First-principles data

Task: estimate the HSE06 result for In3PAs2 (P3m1).
Answer: theoretical largest energy gap near the Fermi level 0.755 eV and theoretical occupied-unoccupied gap 0.755 eV
Experiment gives In3PAs2 (alloy, F-43m) a band gap of 0.7 eV (0 K, transmission edge and photoluminescence).

Task: estimate the PBE result for a HgCd(11-20) slab (R-3m) (3.5 Å thick).
Answer: mean NN distance 3.073 Å, slab thickness between the outermost nuclei 2.230 Å and shortest interatomic distance d_min 3.073 Å

Task: estimate the RPBE result for a HfNi3(0001) slab (P6_3/mmc) (12.9 Å thick) (remark: doubtful: it includes the strain energy of another functional's geometry).
Answer: γ_surf 1.8 J m-2

Task: estimate the PBE result for a (001) film of InCl (about 9 Å thick).
Answer: electron affinity χ 3.2 eV

Q: What does PBEsol give for a CdGeN2(11-20) slab (P3m1) (9.8 Å thick)?
A: The mean NN distance is 1.918 Å, the slab thickness between the outermost nuclei is 9.028 Å and the shortest interatomic distance d_min is 1.763 Å.

Task: estimate the PBEsol result for a face-centered cubic Rh(110) slab (8.0 Å thick).
Answer: mean density of states in a window of roughly ±0.2 eV centred on EF 1.610 states/eV per atom

Q: What does GFN1-xTB (tight binding) give for a neutral native S interstitial in 2H-WS2 (supercell of 24 atoms)?
A: The theoretical largest energy gap near the Fermi level is 1.091 eV and the theoretical occupied-unoccupied gap is 1.091 eV.
Experiment gives undoped WS2 (2H, P63/mmc) a band gap of 1.4 eV (bulk, indirect).

Task: estimate the MACE-MPA-0 (machine-learned potential) result for Cs4NaLi3Si2O8 (P1).
Answer: bulk modulus K 34 GPa

Q: What does PBE give for a WMo2(010) slab (Fmmm) (11.2 Å thick)?
A: The theoretical E_gap is 0.0 eV.

Task: estimate the AM05 result for Cd2SSe (R3m).
Answer: volume 27 Å³/atom

Task: estimate the PBEsol result for KNaTeO3 (P3).
Answer: one-third of the trace of the high-frequency dielectric tensor 3.118, orientationally averaged refractive index in the long-wavelength limit 1.766 and ne − no -0.084

Task: estimate the r2SCAN+D3(BJ) result for a Th2Cu(101) slab (I4/mcm) (6.7 Å thick).
Answer: electron work function 3.2 eV

Q: What does PBEsol give for In2Ga3Al3N8 (Pm)?
A: The mean In–neighbor distance (4 nearest neighbors) is 2.109 Å.

Task: estimate the PBE+D3(BJ) result for an Al-for-Si substitution in SiSe2 (C2/c) (sublattice concentration 1/12).
Answer: lattice parameter a 11.35 Å, b-axis length 5.674 Å, c lattice constant 5.847 Å, average bond length at the dopant site (4 nearest neighbors) 2.399 Å and change in cell volume per atom -0.341 %

Task: estimate the PBEsol result for a Co2Ge(010) slab (Pnma) (7.6 Å thick).
Answer: mean density of states in a window of roughly ±0.2 eV centred on EF 1.108 states/eV per atom, spin polarisation near the Fermi level -52.26 % and maximum spin magnetic moment on a single atom 1.307 μB

Q: What does PBEsol give for GeSiO4 (C2)?
A: The lattice parameter a is 8.925 Å, the b-axis length is 5.055 Å, the c lattice constant is 8.425 Å, the crystallographic density Dx is 2.878 g/cm³, the mean NN distance is 1.674 Å and the angle β between the conventional lattice vectors a and c is 90.87 deg.